According to PBEsol, Pt1 Rh1 [R$\bar{3}$m, No. 166] (ε$_{biax}$ = +1.6% in the (0001) plane) has a density of states within about 0.2 eV of the Fermi level of 1.665 states/eV per atom, a mean Fermi velocity of 4.293 10⁵ m/s and a mean in-plane stress, positive in tension of 7.457 GPa.
At the PBE level, Mg7 N6 Si1 [Ibam, No. 72] (ε$_{biax}$ = +1.6% in the (001) plane) shows a volume of 11.8 Å³/atom.
According to PBEsol, Au1 Cu3 Sn4 [C2/m, No. 12] has an energy of formation of -0.11 eV/atom.
According to PBE, B1 InN (remark: without LO-TO splitting) has a top optical phonon of 250 cm-1. In the lab, InN (F-43m) shows a highest zone-centre phonon of 457 cm⁻¹ (film, Raman scattering).
At the SevenNet-l3i5 (machine-learned potential) level, Ba1 Hf1 Zn2 [P4/mmm, No. 123] (-1% [110] uniaxial strain) (remark: doubtful: it relaxed to a cell whose proportions differ from the given one's by over 8%; without LO-TO splitting) shows a top optical phonon of 161 cm-1.
At the PBEsol level, Nb4 P8 Pd3 [P$\bar{4}$m2, No. 115] (at 3 GPa) shows a density of states within about 0.4 eV of the Fermi level of 0.412 states/eV per atom.
According to PET-OMat-S (machine-learned potential), Al1 In4 N6 Sc1 [P3m1, No. 156] (at 5 GPa) has a lowest optical phonon at the zone centre (negative if imaginary) of 47.29 cm⁻¹.
According to Stillinger-Weber (force field), S1 Se2 Zn3 [I$\bar{4}$m2, No. 119] (-2% [001] uniaxial strain) has a lowest optical phonon at the zone centre (negative if imaginary) of 93.25 cm⁻¹.